Simulation summary

According to r2SCAN, TlScZr2Se6 (P-31m, trigonal) has a mean atomic volume of 31.0 Å³ per atom.

According to r2SCAN, Mg3CdS4 (P-43m, cubic) has a computed minimum direct energy gap of 3.29 eV.

At the HSE06 level, Y2MgNSe2F (P21/m) shows a computed Eg of 3.40 eV.

At the PBEsol level, ScTaW2C4 (P63mc) shows a computed Eg of 0.00 eV.

At the r2SCAN+rVV10 level, Na2Li7Mg3Au6In3Sn3 (P3m1, trigonal) shows a mean atomic volume of 17.9 Å³ per atom.

According to r2SCAN+rVV10, Cs12O3Te2 (R-3m, rhombohedral) has an E_hull (compound itself excluded from the hull) of 22 meV per atom.

At the r2SCAN+rVV10 level, the (01-15) Cs4AsO3 surface (R-3m, rhombohedral) shows a work function φ of 1.70 eV.

According to r2SCAN, Li6CuAl2 (R-3m, rhombohedral) has a mean atomic volume of 15.3 Å³ per atom.

At the r2SCAN+rVV10 level, La2HfTe4Se (Pnma) shows a mean atomic volume of 29.3 Å³ per atom.

At the r2SCAN level, KSc2W6Si6N18 (C2/m, monoclinic) shows a magnetic moment of 0.00 μB per atom.

According to HSE06, LaCu3Ti4O12 (Immm, orthorhombic) has a magnetic moment of 0.10 μB per atom.

At the r2SCAN level, Ca8Ni3Au5 (Cmm2, orthorhombic) shows a mean atomic volume of 24.0 Å³ per atom.

According to r2SCAN, the (01-12) Ca3PtO6 surface (R-3, rhombohedral) has a work function φ of 4.39 eV.

According to r2SCAN, NaY11Zr3TcO24 (P1, triclinic) has a density of 5.08 g/cm^3, an E_hull (compound itself excluded from the hull) of 96 meV per atom and a cohesive energy per atom of 7.01 eV per atom.

According to r2SCAN+rVV10, HgBe2Te3 (I-4m2, tetragonal) has a mean atomic volume of 26.1 Å³ per atom.

According to r2SCAN, HfNiSb (P63/mmc) (no spin) has a mean atomic volume of 18.1 Å³ per atom.

At the r2SCAN+U level, zircon-type titanium orthosilicate shows a mean atomic volume of 9.7 Å³ per atom.

According to r2SCAN, a neutral Pt vacancy in Pt2In3 (P-3m1) (Pt-rich) has an E_f of 1.54 eV.

According to r2SCANh, Si3C3H4 (Imm2, orthorhombic) has a computed minimum direct energy gap of 3.49 eV, a density of 1.90 g/cm^3 and an E_hull (compound itself excluded from the hull) of 52 meV per atom.

According to r2SCAN, MgZr2N3 (I4/mmm, tetragonal) has a density of 5.94 g/cm^3, an E_hull (compound itself excluded from the hull) of 23 meV per atom, a cohesive energy per atom of 6.30 eV per atom and a N(EF) of 0.17 per eV per atom.

According to r2SCANh, Te2O5 (P21) has a computed Eg of 3.22 eV.

According to r2SCAN, RbSc3Zr2N6 (P-3m1, trigonal) has a G-modulus of 105 GPa and an elastic modulus of 260 GPa.

According to PBEsol ΔSCF, scaled to measurement, GdLu2Al5O12 (I4_1/acd, tetragonal) has a predicted lowest Ce³⁺ 4f → 5d excitation energy of 2.72 eV.

According to r2SCAN, FeCoB8 (Pmn2_1, orthorhombic) has an incompressibility of 272 GPa.

According to revTPSS, IrPt (Pmmn, orthorhombic) has a ΔHf of 0.03 eV per atom.

At the r2SCAN level, the neutral Co vacancy (V_Co) in CoNiSi (Pnma, orthorhombic) (Co-rich) shows an E_f of 0.79 eV.

At the HSE06 level, GaHfSe3 (P-3m1) shows a computed minimum direct energy gap of 1.91 eV and a computed band gap in the presence of spin-orbit coupling of 0.82 eV.

At the r2SCAN level, alpha-gallium sesquioxide shows a density of 6.46 g/cm^3 and a cohesive energy per atom of 4.91 eV per atom. In experiments on Ga2O3 (R-3c), the density is 6.48 g/cm³ (α, 293 K). In experiments on Ga2O3 (C2/m), the cohesive energy is 4.94 eV per atom (heats of formation).

According to r2SCAN+rVV10, Bi2GaZrVO9 (P1, triclinic) has a mean atomic volume of 12.8 Å³ per atom.

At the r2SCAN level, Mg3Ta8Os3Ir5Al3Sn5 (R3m, rhombohedral) shows an incompressibility of 191 GPa.

At the HSE06 level, Na4B2O5 (C2/c, monoclinic) shows a ΔHf of -2.07 eV per atom.

At the r2SCAN level, Mg2RhN2 (I4/mmm, tetragonal) shows a ΔHf of -0.49 eV per atom.